MACE-MPA-0 (machine-learned potential) run on Ga6P5As in P3m1, neutral As-site vacancy, 48-atom cell, from the pure elements finished: E_f = 2.4 eV
SevenNet-l3i5 (machine-learned potential) run on rutile SnO2 in P42/mnm, (100) surface, 9.7 Å film finished: E_surf = 1.1 J m-2
LDA run on ZnSnS2 in R3m, nanosheet, 2 layers (remark: doubtful) finished: VBM depth below vacuum = 5.7 eV
PBEsol run on wurtzite CdSe, (11-20) surface, 8.6 Å film finished: VBM depth below vacuum = 5.8 eV; vs lab value: CdSe (wurtzite, P63mc): ionisation energy 6.62 eV (photothreshold)
PBE+D3(BJ) run on In4GaAs5 in Cm, substitutional N on the As site (site 1 of 5), 1 in 15 finished: computed HOMO-LUMO gap = 0.000 eV
LDA run on ZnCdHg2I8 in I-42m finished: m_h* (harmonic average over directions) = 0.425 m₀, largest normal-mode wavenumber at the simulation cell's Brillouin-zone center = 215.2 cm⁻¹, mixing enthalpy with respect to P-4m2 CdHgI4 and P-4m2 ZnHgI4 = -1.017 meV/atom
AM05 run on Re2CrMoO12, nanosheet finished: total magnetic moment per atom = 0.0 μB/atom
PET-OMat-S (machine-learned potential) run on InSe in Pnnm, (010) surface, 16.6 Å film finished: E_surf = 0.5 J m-2
PBE run on Ti2ZrNbSi8 in Cm finished: computed band gap = 0.0 eV
PBE+D3 run on 1T-SnSSe, nanosheet, 3 layers (remark: doubtful) finished: CBM depth below vacuum = 5.1 eV
PBEsol run on Ni2PtFe3 in C2/m finished: N(E) within ~0.4 eV of E_F = 1.018 states/eV per atom, spin polarization ratio near the Fermi energy = -52.79 %, max. atomic spin moment m_s = 2.677 Bohr magnetons
PBE+D3 run on Li4PbSe2I2 in P4/mmm, neutral Pb-site vacancy, 36-atom cell, from the pure elements (remark: doubtful: it includes the strain energy of another functional's geometry) finished: E_f = 2.7 eV
PET-OMat-S (machine-learned potential) run on W5Re2 in C2/m finished: ΔE_f = 0.1 eV per atom
PBE+D4 run on AgSe in F-43m, neutral Ag-on-Se antisite, 32-atom cell, Se-rich finished: E_f = 0.4 eV
RPBE run on ZnRh2O4 spinel, neutral Rh-site vacancy, 56-atom cell, from the pure elements (remark: doubtful: it includes the strain energy of another functional's geometry) finished: E_f = 0.5 eV
PBE0 run on HfSiO4 in F-43m finished: computed largest spacing between adjacent energy levels near the Fermi level = 7.063 eV, computed HOMO-LUMO gap = 7.063 eV; vs lab value: HfSiO4 (amorphous): band gap 6.0 eV
PBEsol run on Fe2Co4InAl in R-3m, substitutional Cr on the Fe site, 25% Cr finished: lattice constant a = 4.060 angstrom, c-axis lattice parameter = 20.10 angstrom, average distance from the dopant site to its 14 nearest neighbors = 2.661 angstrom, relative change in volume per atom = 0.082 %
TPSS run on Al2GaAs3 in I-4m2, (100) surface, 10.0 Å film finished: VBM depth below vacuum = 5.2 eV
PBEsol+D3(BJ) run on t-BaSnF4, nanosheet, 2 layers finished: computed smallest valence-to-conduction band gap at the same k-point = 3.341 eV
HSE06+D3(BJ) run on BaMg2Sb2 in P-3m1, (10-11) surface, 14.9 Å film finished: computed band gap = 1.3 eV
PBE+D3(BJ) run on CuAlAsI in R3m, sheet, 1 layer finished: N(E) within ~0.2 eV of E_F = 0.633 states/eV per atom
PBEsol run on CaF2-type PtAl2, neutral Pt-site vacancy, 48-atom cell, Al-rich finished: E_f = 0.9 eV
revTPSS run on ZrO2 in P42/nmc, (100) surface, 9.1 Å film finished: CBM depth below vacuum = 2.0 eV; vs lab value: ZrO2 (phase not stated): electron affinity 2.07 eV
r2SCAN run on LiGe2N3 in Cmc21, neutral N-site vacancy (3-fold site), 36-atom cell finished: computed largest spacing between adjacent energy levels near the Fermi level = 1.270 eV, computed HOMO-LUMO gap = 0.632 eV; vs lab value: undoped LiGe2N3 (Cmc21): band gap 4.16 eV